Calculated properties

When the (11-20) facet of trigonal Pb2SeSnTe2 (space group P3m1) (film thickness 11.1 Å) is calculated with PBEsol, the electron affinity (EA) is 4.06 eV.
When the (101) facet of tetragonal Ca5Pd4Rh (space group P4/mmm) (film thickness 10.3 Å) is calculated with SCAN+rVV10 (remark: doubtful: it includes the strain energy of another functional's geometry), the E_surf is 1.17 J/m².
When the (010) facet of monoclinic Ag2Ba2Se5Th (space group C2/m) (film thickness 4.3 Å) is calculated with HISS (remark: doubtful: it includes the strain energy of another functional's geometry), the E_surf is 0.50 J/m².
We ran r2SCAN+D3(BJ)-ATM on boron at the carbon position (site 2 of 3) in orthorhombic C3N5Nb8 (space group Amm2) (1 out of 6) and found that its density of states N(E) averaged over approximately EF ± 0.4 eV is 0.461 states/eV per atom.
We ran optB86b-vdW on the (010) facet of monoclinic Pd5Pt (space group C2/m) (film thickness 16.5 Å) (remark: doubtful: it includes the strain energy of another functional's geometry) and found that its E_surf is 2.03 J/m².
We ran r²SCAN on the (0001) facet of rhombohedral Mo4Ta3 (space group R-3m) (film thickness 13.0 Å) and found that its E_surf is 3.67 J/m².
We ran SCAN on a neutral silicon vacancy defect (next to 4 Mo, 5 Si and 1 W) in tetragonal Mo2NbSi8W (space group I4/mmm) (supercell size: 24 atoms, reference: pure elements) (remark: doubtful: it includes the strain energy of another functional's geometry) and found that its formation energy E_f is 3.23 eV.
We ran SCAN+rVV10 on a neutral silver-on-palladium antisite defect in cubic Ag4PdSr (space group F-43m) (24-atom host supercell) and found that its density of states N(E) averaged over approximately EF ± 0.4 eV is 0.284 states/eV per atom.
When hexagonal GaRhZn2 (space group P6_3/mmc) is calculated with r²SCAN, the lattice constant a is 4.184 Å and the c lattice constant is 7.972 Å.
We ran TPSSh on iron at the indium position in rhombohedral GaInO4Zn (space group R3m) (1 out of 4) and found that its computed largest Eg near the Fermi energy is 2.292 eV, its computed E_LUMO − E_HOMO is 2.292 eV, its total magnetization of the cell is 5 Bohr magnetons and its highest spin moment of any atom is 4.155 Bohr magnetons. Experiment gives undoped GaInO4Zn (R-3m) a band gap of 3.27 eV (powder, optical gap).
When a neutral Bi vacancy in Sc2BiTe (space group R-3m) (28-atom cell) is calculated with r²SCAN, the density of states N(E) averaged over approximately EF ± 0.4 eV is 0.638 states/eV per atom.
We ran HSEsol on cobalt at the aluminum position (11-fold site) in epsilon-Al8Fe5 (1 out of 16) and found that its density of states N(E) averaged over approximately EF ± 0.4 eV is 0.292 states/eV per atom, its spin polarisation near the Fermi level is -26.74 %, its total magnetization of the cell is 21.79 Bohr magnetons and its highest spin moment of any atom is 2.829 Bohr magnetons.
We ran rev-vdW-DF2 on Bi substituting for Zr in Co2ZrSi2 (space group I4/mmm) (1 in 5) and found that its density of states N(E) averaged over approximately EF ± 0.4 eV is 0.607 states/eV per atom.
We ran vdW-DF3-opt2 on the (001) surface of MoRu6Al5 (space group Immm) (19.0 Å film) and found that its workfunction is 4.89 eV.
When the (110) facet of monoclinic Br4Cl2RuTl2 (space group C2/m) (film thickness 11.3 Å) is calculated with r²SCAN, the electron affinity (EA) is 5.94 eV.
When YTaGe (space group P4/nmm) is calculated with PBEsol, the V/N is 20.5 Å³/atom.
We ran MACE-MPA-0 (machine-learned potential) on neutral interstitial hydrogen in trigonal AsGa3NP (space group P3m1) (supercell size: 48 atoms, reference: pure elements) and found that its formation energy E_f is -0.79 eV.
We ran r²SCAN on a neutral indium vacancy defect (site 2 of 3) in tetragonal Ca2GaIn8 (space group P4/mmm) (33-atom host supercell) and found that its density of states N(E) averaged over approximately EF ± 0.4 eV is 0.445 states/eV per atom.
We ran PBEsol on LaYBi (space group P4/nmm) and found that its B0 is 56 GPa.
When titanium at the tantalum position (site 2 of 2) in tetragonal ordered Ta0.8Nb0.2Ir (space group P4/mmm) (1 out of 16) is calculated with PBEsol, the density of states N(E) averaged over approximately EF ± 0.4 eV is 0.781 states/eV per atom.
When tetragonal MgSnTi2 (space group P4/mmm) is calculated with r2SCAN+SOC, the density of states N(E) averaged over approximately EF ± 0.4 eV is 0.913 states/eV per atom.
We ran HSE06 on the (010) surface of Sr2AuIn3 (space group Cm) (9.7 Å film) (remark: doubtful: it includes the strain energy of another functional's geometry) and found that its E_surf is 0.73 J/m².
When zirconium at the vanadium position in trigonal CV2 (space group P-3m1) (1 out of 18) is calculated with r²SCAN, the lattice constant a is 2.903 Å, the c lattice constant is 4.561 Å, the mean dopant–neighbour distance over the 3 closest atoms is 2.189 Å and the volume change per atom is 3.199 %.
When monoclinic AgAuBi4Cs6K4 (space group C2/m) is calculated with PBEsol, the formation energy from the elements is -0.41 eV/atom.
We ran PBEsol on orthorhombic Cl3CrFTl2 (space group Immm) and found that its density of states N(E) averaged over approximately EF ± 0.4 eV is 0.196 states/eV per atom, its spin polarisation near the Fermi level is 89.88 % and its highest spin moment of any atom is 3.208 Bohr magnetons.
When monoclinic B8HfNb4Ta (space group C2/m) is calculated with PET-OMat-S (machine-learned potential), the formation energy from the elements is -0.81 eV/atom.
We ran r²SCAN on monoclinic B2IrNi3 (space group C2/m) and found that its lattice constant a is 11.64 Å, its b-axis length is 3.512 Å, its c lattice constant is 6.042 Å, its volumetric mass density is 10.63 g/cm^3, its mean nearest-neighbour (NN) spacing is 2.077 Å and its β (conventional cell) is 99.30 degrees.
When the (11-20) surface of CaGeO3 (space group R-3) (7.7 Å film) is calculated with HSE06, the computed direct band gap is 4.375 eV.
We ran PBEsol on the (100) facet of orthorhombic CsCuS (space group Cmcm) (film thickness 5.3 Å) and found that its computed bandgap is 1.34 eV.
When a neutral Bi-on-Y antisite in Y4Bi3 (space group I-43d) (28-atom cell, Y-rich) is calculated with LAK (remark: doubtful: it includes the strain energy of another functional's geometry), the formation energy E_f is 3.30 eV.
When Pd3PtZn2 (space group P4/mmm) is calculated with PBEsol, the computed bandgap is 0.00 eV.
We ran LDA on the (100) facet of tetragonal AsSU (space group I4/mmm) (film thickness 7.6 Å) and found that its total magnetic moment per atom is 0.60 μB per atom.